DFT (LDA) run on NaBC (P-6m2, hexagonal) finished: calculated direct gap Eg,dir = 1.074 eV
DFT-HSE06 run on Nb3Rh (Fm-3m, cubic) finished: D(E) averaged from about 0.2 eV below to about 0.2 eV above EF = 0.435 states/eV per atom
r²SCAN+D3(BJ) run on LaOH (F-43m, cubic) finished: mean atomic volume = 15.1 Å^3/atom
r²SCAN+D4 run on AuGaSe2O8 (C2/m, monoclinic) finished: mean atomic volume = 14.8 Å^3/atom
LAK run on SnVS3Se (P3m1, trigonal) finished: calculated bandgap energy = 0.00 eV
DFT-r2SCAN run on PMCA Cu2ZnSnS4, under biaxial strain of -1.2% in the (001) plane finished: strain energy Es = 1.604 meV per atom, mean in-plane stress σ∥ (positive = tensile) = -1.106 GPa
PET-MAD-S 1.6+D3(BJ) (machine-learned potential) run on Sc3In2GaN6 (P3m1) finished: ΔEf = -1.13 eV/atom
DFT-r2SCAN run on HgAu2ZnGa (P3m1, trigonal) (remark: without LO-TO splitting) finished: top zone-centre optical mode = 164 cm^-1
DFT-HSE06 run on Fe8B3C (P422, tetragonal) finished: calculated bandgap energy = 0.00 eV
HISS run on Al4N3P (Pm, monoclinic) (remark: without LO-TO splitting) finished: top zone-centre optical mode = 755 cm^-1
DFT-r2SCAN run on V2BC (Amm2, orthorhombic), cell parameters taken from Ti2BC (remark: without LO-TO splitting) finished: top zone-centre optical mode = 611 cm^-1
N12 run on La2Ag3Si (Pmm2, orthorhombic), cell parameters taken from La2Pt3Si finished: calculated bandgap energy = 0.00 eV
mBJ run on LiTiPtIn (F-43m, cubic) finished: calculated direct gap Eg,dir = 1.419 eV
DFT-PBEsol run on VCoSi (F-43m), +2.4% biaxial strain in the (001) plane finished: lowest ω_opt(Γ) (< 0 if imaginary) = 281.0 cm^-1, mean phonon thermal conductivity κph at a temperature of 300 K = 47.05 W/mK, basal-plane (⊥ c) lattice thermal conductivity at T = 300 K = 44.99 W/mK, c-axis κ_lat at 300 K = 51.19 W/mK, average κL at 300 K (isotopically pure) = 47.78 W/mK
TM run on L12 Fe3Pt (Pm-3m) finished: magnetic moment per atom = 2.15 μB/atom; vs measured: saturation moment per atom = 2.15 μB
rVV10 run on HfSSe (P3m1, trigonal) finished: ΔEf = -1.28 eV/atom
PET-OMat-S (machine-learned potential) run on TiPdCuIn (F-43m, cubic) (remark: without LO-TO splitting) finished: top zone-centre optical mode = 191 cm^-1
PBEsol+D3(BJ) run on CaMgO2 (P4/nmm) finished: mean atomic volume = 12.4 Å^3/atom
DFT-PBEsol run on Sc6O (P-31m) finished: D(E) averaged from about 0.2 eV below to about 0.2 eV above EF = 1.476 states/eV per atom, Voigt–Reuss–Hill shear modulus = 42.21 GPa, aggregate Young's modulus Y (VRH) = 105.9 GPa, single-crystal elastic constant C11 = 131.6 GPa, single-crystal elastic constant C12 = 48.48 GPa, single-crystal elastic constant C13 = 37.89 GPa
DFT-PBEsol run on AuAg4 (I4/m) finished: single-crystal elastic constant C33 = 156.2 GPa, single-crystal elastic constant C44 = 51.93 GPa, Voigt-Reuss-Hill Poisson ratio ν_VRH = 0.373, longitudinal sound velocity vl (polycrystalline) = 3.771 km s⁻¹, transverse sound velocity vt of the polycrystalline aggregate = 1.698 km s⁻¹, Debye temperature from elastic constants = 223.0 K
DFT-PBEsol run on MgLaNi2Bi2 (P-3m1, trigonal) (remark: without LO-TO splitting) finished: top zone-centre optical mode = 229 cm^-1
DFT-PBEsol run on ZrNbN2 (P4/mmm, tetragonal), +3.38% [110]/[001] shear strain finished: lowest ω_opt(Γ) (< 0 if imaginary) = 160.1 cm^-1
DFT-r2SCAN run on Sr2MgN6C6O6 (R-3, rhombohedral) finished: ΔEf = -1.34 eV/atom
DFT-PBEsol run on Mn2FeSn (F-43m, cubic) (remark: doubtful) finished: magnetic moment per atom = 0.50 μB/atom; vs measured: Mn2FeSn (alloy, P63/mmc): saturation moment per atom = 1.045 μB (5 K, neutron powder diffraction)